Calculated properties

When iron cobalt germanide (FeCo4Ge3) (#123) is calculated with DFT (PBEsol), the lowest optical phonon at the zone centre (negative if imaginary) is 67.47 cm⁻¹. When L12 Cu3Pt is calculated with HSE06 hybrid DFT, the formation energy is -0.19 eV per atom. In the lab, Cu3Pt (Pm-3m) shows a formation enthalpy of -43.2 kJ/mol. When calcium chloride (CaCl4) (#2) is calculated with DFT (PBEsol), the volume is 25.8 Å³ per atom. When lithium aluminum hydride (Li2AlH5) (#123) is calculated with DFT (PBEsol), the electron effective mass is 0.66 electron masses. When the Fe-Ga-Pb compound FeGaPb (#216) is calculated with DFT (PBEsol) (remark: not the ground state), the elastic Debye temperature is 210.3 K. When hafnium niobium carbide (HfNbC2) (#160) (at the lattice parameters of TiNbC2) is calculated with r2SCAN meta-GGA, the lowest optical phonon at the zone centre (negative if imaginary) is 163.8 cm⁻¹. When β-cobalt(II) pyroarsenate (#12) is calculated with optB88-vdW+U (remark: doubtful), the hole mass (harmonic mean over directions) is 1.720 m_e. When InB3P3As (#156) is calculated with r2SCAN meta-GGA, the theoretical band gap is 0.00 eV. When GaAlB2N4 (Cm) (-0.8% biaxial strain in the (100) plane) is calculated with HSE06 hybrid DFT, the theoretical smallest direct gap is 5.457 eV. We ran HSE06+BSE on TeCl3 (#8) (external pressure of 2 GPa) and found that its binding energy of the lowest direct exciton is 0.984 eV, its energy of the lowest bright exciton is 2.978 eV and its refractive index at 589 nm with excitons is 2.405. When the Cu-In-Sn-Bi compound CuIn2SnBi (#156) is calculated with r2SCAN meta-GGA, the lattice constant a is 4.360 Å, the lattice constant c is 7.799 Å, the density is 8.029 g/cm³ and the mean distance to the nearest neighbour is 2.774 Å. We ran HSE06 hybrid DFT on aluminum(III) oxide (#194) and found that its theoretical band gap is 6.24 eV. Measurements on Al2O3 (α, R-3c) find a band gap of 8.8 eV (direct). We ran EAM (force field) on the Ni-Al compound Ni7Al (#139) (+1.5% (100) biaxial strain, out-of-plane dimension fixed) and found that its energy relative to the unstrained cell is 5.805 meV/atom and its mean in-plane stress, positive in tension is 5.533 GPa. When the Mg-Sc-Au compound MgSc2Au (#123) is calculated with HSE06 hybrid DFT, the bulk modulus is 72 GPa. When ordered Sr0.5Ca0.5SnO3 (#38) is calculated with PBEsol+D3(BJ) (remark: doubtful), the hole mass (harmonic mean over directions) is 1.125 m_e. We ran r2SCAN meta-GGA on Nb3TiCN2 (#71) and found that its density is 7.290 g/cm³, its mean distance to the nearest neighbour is 2.115 Å, its lattice constant a is 4.367 Å, its lattice constant b is 4.409 Å, its lattice constant c is 8.674 Å and its mean distance from the Ti site to its 4 nearest neighbours is 2.154 Å. When the Sr-Pd-Pt-Ag compound SrPdPt3Ag (#160) is calculated with r2SCAN meta-GGA, the volume is 18.5 Å³ per atom. When the La-Ag compound La5Ag (#123) (biaxial ε∥ = +3%, (110) plane) is calculated with HSE12s, the theoretical band gap is 0.00 eV. When zinc manganese phosphide (ZnMnP) (#129) is calculated with DFT-LDA (remark: doubtful: it relaxed to a cell whose proportions differ from the given one's by over 8%), the magnetic moment is 0.09 μB per atom. When the Fe-Ga-Zn compound Fe3GaZn2 (#191) is calculated with BEEF-vdW (remark: not the ground state), the formation energy is 0.11 eV per atom. When InAlN2 (R-3m) is calculated with PBEsol on HSE06 bands + SOC, the electron mobility at 300 K (mean over directions) is 1120 cm²/(V s), the electron mobility at 300 K (in the basal plane) is 1072 cm²/(V s), the electron mobility at 300 K (along c) is 1218 cm²/(V s), the hole mobility at 300 K (mean over directions) is 73.81 cm²/(V s), the hole mobility at 300 K (in the basal plane) is 52.24 cm²/(V s) and the hole mobility at 300 K (along c) is 117.0 cm²/(V s). When Na2LiH3I2ClBr3 (#1) is calculated with r2SCAN meta-GGA, the bulk modulus is 6 GPa. When CH5NO2 (#7) is calculated with rVV10, the theoretical smallest direct gap is 4.665 eV. When bismuth aluminum selenide (Bi3AlSe6) (#160) is calculated with PET-OMAD-S+D3(BJ) (machine-learned potential), the lowest optical phonon at the zone centre (negative if imaginary) is 25.53 cm⁻¹. We ran DFT (PBEsol) on the Rh-Pd-Zn-Al compound RhPdZnAl (#99) and found that its volume is 13.5 Å³ per atom. We ran r2SCAN meta-GGA on PdAgO2 (R-3m) and found that its volume is 13.5 Å³ per atom. We ran r2SCAN meta-GGA on silver copper indium sulfide (AgCuIn2S4) (#121) and found that its density is 4.822 g/cm³, its mean distance to the nearest neighbour is 2.379 Å, its lattice constant a is 5.682 Å, its lattice constant c is 11.29 Å and its mean distance from the S site to its 4 nearest neighbours is 2.459 Å. When the Nb-Co-Cu compound Nb3Co2Cu (#164) is calculated with r2SCAN meta-GGA, the volume is 14.2 Å³ per atom. When sodium lanthanum vanadium oxide (NaLaVO4) (#129) is calculated with optB88-vdW (remark: not the ground state), the magnetic moment is 0.13 μB per atom. When the Sc-Pd-Au-In compound Sc6PdAuIn4 (#139) is calculated with DFT (PBEsol), the formation energy is -0.62 eV per atom. We ran PET-MAD-S 1.6 (machine-learned potential) on the La-Sc-Ga compound LaScGa2 (#123) (uniaxial strain ε = +0.5% along [001]) (remark: without LO-TO splitting) and found that its highest zone-center phonon is 188 cm⁻¹. When LaOsSi3 (I4mm) is calculated with optPBE-vdW, the lowest optical phonon at the zone centre (negative if imaginary) is 113.0 cm⁻¹.